crystal	symmetry	case	functional	result	experimental value
CsNa₂AsO₄	I-42m	-	r²SCAN	CBM effective mass 0.43 m₀	-
SrPtGa	P2₁3	-	PBEsol	D(E) averaged from about 0.4 eV below to about 0.4 eV above EF 0.494 states/eV per atom	-
BaSCl	C2/m	-	LDA	calculated lowest direct bandgap 2.191 eV	-
stannite Cu₂ZnGeS₄	I-42m	-	revPBE0	absorption edge at α = 10 μm⁻¹ 3.164 eV; reflectivity R(λ = 589 nm) 21.25 %; refractive index at 589 nm 2.710; extinction coefficient k at 589 nm 0.000; refractive index at 193 nm 2.727; extinction coefficient k at 193 nm 1.596	Cu2ZnGeS4 (phase not stated): refractive index 2.65 (at 886 nm, at photon energy 1.4 eV)
TiPdPb	F-43m	-	GLLB-SC	CBM effective mass 0.70 m₀	-
Hf2PtS6	P-3m1	-	r2SCAN+rVV10	calculated VBM–CBM gap 1.02 eV	-
chalcopyrite AgGaTe₂	-	-	PBEsol	atomic volume 29.8 Å³/atom	volume 29.51 Å³/atom (diffraction)
Hf₄ZrS₆Se₄	P3m1	external pressure of 0.5 GPa	HSE06+D3	calculated lowest direct bandgap 2.037 eV	-
Sc₄P₃S	Cmmm	(100) biaxial strain, ε = -1.6%	r²SCAN	cell parameter a 7.560 Å; b-axis length 10.41 Å; unit-cell edge length c 3.680 Å; mass density 3.495 g/cm³; avg. NN distance rNN 2.599 Å; shortest Sc–neighbor distance in the first coordination shell 2.587 Å	-
Ti₄SnSiC₂	P-6m2	-	PBEsol	D(E) averaged from about 0.2 eV below to about 0.2 eV above EF 0.400 states/eV per atom	-
SrPbZn₂Cl₈	I-4	in the SrCaZn₂Cl₈ lattice	PBEsol	absorption edge at α = 10 μm⁻¹ 4.415 eV; reflectivity R(λ = 589 nm) 13.14 %; refractive index at 589 nm 2.137; extinction coefficient k at 589 nm 0.000; refractive index at 193 nm 1.887; extinction coefficient k at 193 nm 0.870	-
fluorite-type AuIn₂	-	(110) biaxial strain, ε = +1.5%	HSE06	D(E) averaged from about 0.2 eV below to about 0.2 eV above EF 0.310 states/eV per atom; average Fermi velocity 13.61 10⁵ m/s; strain energy 2.268 meV per atom; half-trace of the in-plane stress tensor (compression negative) 0.918 GPa	-